AgP$_2$BiSe$_6$, P$_{Se}^{0}$ (3-fold site) in a sheet, 30 atoms/cell by HSE06 (remark: doubtful) => electron affinity 5.6 eV
MgHg4S5 (R3m), (11-20) surface, 4.2 Å film by PBE => mean distance to the nearest neighbour 2.464 Å, distance between the film's outermost nuclei 2.502 Å, shortest distance between two atoms 2.383 Å
WMoS$_4$ (Pmmn, #59), sheet, 1L by PBE+D3(BJ) (remark: doubtful) => mean electron effective mass 0.44 electron masses
GeSiO$_4$ (010) surface (Cc, #9), 13.3 Å thick by PET-MAD-S 1.6 (machine-learned potential) => surface energy 1.3 J/m²
LiAg (I41/amd), (001) surface, 4.5 Å film by PBEsol+D3 (remark: doubtful) => density of states within about 0.2 eV of the Fermi level 0.365 states/eV per atom
CsBrF$_6$ (11-20) surface (R-3, #148), 11.9 Å thick by r2SCAN+D3(BJ) => electron affinity 4.3 eV
Sc$_3$InN$_4$ (Cmmm, #65), C$_{N}$ (next to 1 In and 5 Sc), C doping level: 6.25% by vdW-DF-cx (remark: doubtful) => net spin moment of the cell 0.271 μB, largest spin moment on one atom 0.069 μB
rutile VO$_2$ (001) surface (P4$_2$/mnm, #136), 4.2 Å thick by PBE => work function 4.9 eV [experiment: VO2 (P21/c): work function = 4.81 eV]
LiBiCl$_4$ (C2/m, #12), sheet, thickness of 3 layers by HSE06@PBE => calculated smallest direct gap 4.020 eV
hcp Mn (P6$_3$/mmc, #194) by LDA => volume 10 Å³ per atom [experiment: Mn (I-43m): volume = 12.20 Å³/atom (diffraction)]
NaAg3Li4S4 (P-43m) by PBE => volume 19 Å³ per atom
TaWSe$_2$Te$_2$ (P3m1, #156), Bi$_{Te}$ (next to 3 Ta), sublattice concentration 1/8 by LDA (remark: doubtful: the average over energy may be far from the value at the Fermi level itself, and can even change the other way) => density of states within about 0.4 eV of the Fermi level 0.362 states/eV per atom
Cu2Zn (I4/mmm), (100) surface, 5.3 Å film by PBE => work function 4.3 eV
geversite (PtSb$_2$), (111)-oriented surface, 11.2 Å thick by r²SCAN (remark: doubtful: the cells may differ in a second way, such as a distortion that only some of them made, so their differences needn't come from the stated change) => density of states within about 0.4 eV of the Fermi level 0.371 states/eV per atom
Sb$_4$S$_3$Te$_3$ (010) surface (C2/m, #12), 8.2 Å thick by r²SCAN => electron affinity 4.0 eV
Al2CO (P-6m2), (11-20) surface, 3.4 Å film by PBE => ionization potential 5.5 eV